First-principles data

Compound & Case & Theory & Remark & Highest optical phonon frequency at Γ [cm-1] & experimental value \\
\hline
layered hexagonal AlN & pressurized to 10 GPa & GGA-PBEsol & without LO-TO splitting & 737 & AlN (F-43m): highest zone-centre phonon = 646 cm⁻¹ (film, infrared spectroscopic ellipsometry) \\